DFT results

B2 RhAl (space group Pm-3m)
functional: r2SCAN
remark: doubtful: it includes the strain energy of another functional's geometry
formation energy: -1.15 eV per atom
experimental value: formation enthalpy = -212.7 kJ/mol (powder, direct synthesis calorimetry)

ordered NiBiS1.5Se1.5 (space group R3, #146)
functional: r2SCAN+rVV10
formation energy: -0.28 eV per atom

In2Ti4NO (space group P-3m1, #164)
functional: PBE
remark: doubtful: it includes the strain energy of another functional's geometry
formation energy: -1.18 eV per atom

Zr6Ni16Si7 (space group Fm-3m)
functional: PBE
formation energy: -0.78 eV per atom

ordered Sn0.25Ge0.75Se (space group Cmmm, #65)
functional: PBE
formation energy: -0.26 eV per atom

AlGaNP (space group Pmm2, #25)
functional: PBEsol
formation energy: -0.52 eV per atom

rocksalt HgS (space group Fm-3m, #225)
functional: r2SCAN+D3(BJ)
formation energy: -0.12 eV per atom
experimental value: HgS (P3121): formation enthalpy = -58.2 kJ/mol, or -0.302 eV/atom (298 K, red form)

InAg2Sb (space group Pmma, #51)
functional: r2SCAN+rVV10
remark: doubtful: it includes the strain energy of another functional's geometry
formation energy: 0.06 eV per atom

SnZr2WTe8 (space group P3m1)
functional: optB88-vdW
formation energy: -0.40 eV per atom

ordered Mg0.375Zn0.625O (space group Pm, #6), ordering with Pm symmetry, 46% of pairs unlike
functional: RPBE
remark: doubtful: it includes the strain energy of another functional's geometry
formation energy: -1.69 eV per atom

NbBiBa2O6 (space group Amm2, #38)
functional: r2SCAN
formation energy: -2.65 eV per atom

SrPCl (space group I4mm, #107)
functional: PBEsol
formation energy: -0.88 eV per atom

Sr2SeSO6 (space group Pm)
functional: revPBE
remark: doubtful: it includes the strain energy of another functional's geometry
formation energy: -1.83 eV per atom

Mg4TeSeS2 (space group Cm)
functional: SevenNet-l3i5 (machine-learned potential)
formation energy: -1.21 eV per atom

MoNbTi2C4 (space group P2/m, #10)
functional: optB86b-vdW
formation energy: -0.67 eV per atom

HgZn3S2Se2 (space group P3m1)
functional: SevenNet-0 (machine-learned potential)
formation energy: -0.59 eV per atom

Co2FeMn (space group I-4m2, #119)
functional: PET-OMat-S (machine-learned potential)
remark: not the ground state
formation energy: 0.04 eV per atom

MoFeB (space group P-62m)
functional: MS2
remark: doubtful: it includes the strain energy of another functional's geometry
formation energy: -0.36 eV per atom

LiPt6Mg (space group P4/mmm)
functional: PBE
remark: doubtful: it includes the strain energy of another functional's geometry
formation energy: -0.45 eV per atom

ordered FeS0.75Te0.25 (space group P4mm, #99)
functional: PBE+D3(BJ)
formation energy: -0.45 eV per atom

WHfO5 (space group Pmn2_1, #31)
functional: r2SCAN
formation energy: -2.87 eV per atom

YScO3 (space group R-3, #148)
functional: LDA
formation energy: -3.87 eV per atom

Zn6MgO7 (space group Imm2, #44)
functional: PBE+D3(BJ)
remark: doubtful: it includes the strain energy of another functional's geometry
formation energy: -1.60 eV per atom

Mg4GeSiO8 (space group P3m1)
functional: PBE
formation energy: -2.54 eV per atom

ordered GaP0.875Sb0.125 (space group Cm, #8)
functional: PET-OMat-S (machine-learned potential)
formation energy: -0.35 eV per atom

CuZnAlP2 (space group Pmmm)
functional: PBE+D3(BJ)
formation energy: 0.15 eV per atom

Ta2CSi (space group R-3m, #166)
functional: PBE
formation energy: -0.42 eV per atom

SnCdZn2O4 (space group Pm)
functional: PBE
formation energy: -1.17 eV per atom

Zr3C2 (space group R3m, #160)
functional: LDA
formation energy: -0.78 eV per atom

SnPtLa (space group P-62m, #189)
functional: MS2
remark: doubtful: it includes the strain energy of another functional's geometry
formation energy: -1.13 eV per atom

NiRu (space group Pmm2)
functional: PBE
remark: doubtful: it includes the strain energy of another functional's geometry
formation energy: 0.12 eV per atom

ordered W0.75Mo0.25O3 (space group Amm2, #38)
functional: r2SCAN
formation energy: -2.25 eV per atom